Computed values

* CsLuC2O6 (C2/c), -2% uniaxial strain along [100]: DFT-PBEsol energy relative to the unstrained cell 0.789 meV/atom, uniaxial stress, positive in tension -0.683 GPa
* Ti2CSi (Pmmn): MACE-MPA-0 (machine-learned potential) volume 13.0 Å³/atom
* In2BAsSb2 (P3m1, no. 156): PET-OMat-S (machine-learned potential) bulk modulus 48 GPa
* BaCa2V2O7 (Cmcm, no. 63): PBE+U energy of formation -2.98 eV/atom
* orthorhombic barium metaplumbate: vdW-DF2 volume 18.0 Å³/atom; vs expt.: volume 15.44 Å³/atom (diffraction)
* Ta3GeO8 (I-42m, no. 121): DFT-PBEsol (remark: doubtful) density of states within about 0.4 eV of the Fermi level 0.330 states/eV per atom
* Sc2InGaO6 (R3, no. 146), under uniaxial strain of +3% in the [1-100] direction: DFT (r2SCAN) lattice constant c 14.07 Å, density 5.330 g/cm³, mean distance to the nearest neighbour 2.022 Å, shortest distance from Ga to its first shell of neighbours 1.944 Å, longest distance from Ga to its first shell of neighbours 2.140 Å, mean transverse strain -1.004 %
* BaCaZr2O6 (Imm2), +3% shear strain between [001] and [010]: rigid-ion Morse (force field) energy relative to the unstrained cell 2.927 meV/atom, shear stress 2.228 GPa
* anti-Ruddlesden-Popper Sr4P2O (I4/mmm): DFT-PBE calculated smallest direct gap 1.288 eV
* PbIn4Te7 (P-3m1, no. 164): PBE+D3(BJ) volume 30.7 Å³/atom
* Ta2O5 (Pmmn), -1.5% uniaxial strain along [001]: GLLB-SC mean electron mass 0.54 m_e
* Sc3LaO6 (R3, no. 146): PW91 (remark: doubtful) hole mass (harmonic mean over directions) 2.256 m_e